Simulation summary

Cs₂Sb (space group Pnma, orthorhombic); optB88-vdW; a 16.080 Å; lattice parameter b 6.338 Å; unit-cell parameter c 11.185 Å [experiment: a = 15.985, b = 6.319, c = 10.995 Å (diffraction, on the paper's own axes)]
InSb₂Se₄Br (space group C2/m, monoclinic); LAK; a 21.763 Å; lattice parameter b 4.089 Å; unit-cell parameter c 12.514 Å; β angle 118.44 deg [experiment: a = 20.772, b = 4.002, c = 11.939 Å (293 K, X-ray diffraction, on the paper's own axes)]